{"compound": "titanium", "space_group": "Pm-3n", "method": "r2SCAN meta-GGA", "calculated band gap [eV]": 0.00, "expt.": "Ti (P63/mmc): band gap 0 eV (a metal, no gap)"}
{"compound": "27R-silicon carbide", "space_group": "R3m", "system": "+0.8% biaxial strain in the (0001) plane", "method": "r2SCAN meta-GGA", "static dielectric constant": 10.0, "expt.": "unstrained SiC (phase not stated): static permittivity 9.72 (300 K)"}
{"compound": "VHfNbC3", "space_group": "P-3m1", "method": "PET-OMAD-S (machine-learned potential)", "bulk modulus [GPa]": 266}
{"compound": "K4SeSO6", "space_group": "P3m1", "system": "-1% biaxial strain in the (0001) plane", "method": "r2SCAN meta-GGA", "strain normal to the (0001) plane [%]": 1.011}
{"compound": "SrAg2Se2", "space_group": "P-3m1", "method": "DFT (PBEsol)", "bulk modulus [GPa]": 57}
{"compound": "ZrRhPt", "space_group": "P63/mmc", "system": "on the lattice of TiRhPt", "method": "revTPSS", "calculated band gap [eV]": 0.00}
{"compound": "Al3P2As", "space_group": "P3m1", "method": "r2SCAN meta-GGA", "volume [Å³/atom]": 21.2}
{"compound": "CaMgTl2Br6", "space_group": "R-3", "method": "DFT-LDA", "hole mass (harmonic mean over directions) [m_e]": 3.755}